Computed values

NbPt intermetallic (P4/nmm, tetragonal) by HSEsol -> elastic constant C13 191.7 GPa, elastic constant C33 410.9 GPa, elastic constant C44 97.66 GPa, Poisson's ratio (Hill average) 0.384, longitudinal speed of sound in a polycrystal 4.715 km/s, transverse speed of sound in a polycrystal 2.048 km/s
delafossite ScCuO2 (R-3m, rhombohedral) by r2SCAN0 -> computed band gap 4.62 eV; vs experiment: optical gap = 3.88 eV (3-layer polytype, powder, UV-vis absorption spectra)
thortveitite-type yttrium disilicate by r2SCAN -> computed smallest direct gap 5.454 eV
Ga3Al2BAs6 (P3m1, trigonal) by PBEsol -> volume 21.2 Å³/atom